DFT results

According to DFT-PBEsol, ZrSnSe$_{4}$ in Cmmm has a volume of 26.6 Å³ per atom.
According to DFT-r2SCAN, KScSn$_{2}$O$_{6}$ in Amm2 has a volume of 13.3 Å³ per atom.
According to MACE-MPA-0 (machine-learned potential), Co2NiSn2S2 in C2/m (-1% uniaxial strain along [001]) has a volume of 15.7 Å³ per atom.
At the PET-OMat-S (machine-learned potential) level, ordered Al$_{0.5}$Ga$_{0.5}$P$_{0.5}$As$_{0.5}$ in Fmm2 shows a volume of 22.2 Å³ per atom.
At the PBE+U level, ordered Hf$_{0.5}$Ti$_{0.5}$O$_{2}$ in I$\bar{4}$m2 shows a volume of 13.1 Å³ per atom.
At the DFT-PBEsol level, PbZr$_{3}$O$_{4}$F$_{6}$ in Fm$\bar{3}$m shows a volume of 11.6 Å³ per atom.
In the lab, unstrained RbNiCl3 (P63/mmc) shows a volume of 24.74 Å³/atom (diffraction). According to DFT-PBE, RbNiCl3 in P63/mmc (-3% biaxial strain in the (0001) plane) has a volume of 24.8 Å³ per atom.
Measurements on SiO2 (P41212) find a volume of 14.36 Å³/atom (301 K, diffraction). According to non-SCC DFTB (tight binding), alpha-cristobalite SiO$_{2}$ in P4$_{1}$2$_{1}$2 has a volume of 13.5 Å³ per atom.
According to MACE-MPA-0 (machine-learned potential), TiNb$_{3}$Li$_{4}$ in Im$\bar{3}$m (biaxial ε$_{∥}$ = -1%, (111) plane) has a volume of 14.6 Å³ per atom.
According to PBE+D3(BJ), ordered SnS$_{0.5}$Se$_{1.5}$ in C2/m has a volume of 24.8 Å³ per atom.
Experimentally, unstrained V2GeO4F2 (Pnma) has a volume of 11.33 Å³/atom (diffraction). According to DFT-r2SCAN, V$_{2}$GeO$_{4}$F$_{2}$ in Pnma (biaxial ε$_{∥}$ = -1%, (100) plane) has a volume of 11.2 Å³ per atom.
According to DFT (LDA), ZnAl$_{2}$ in P$\bar{3}$m1 has a volume of 15.2 Å³ per atom.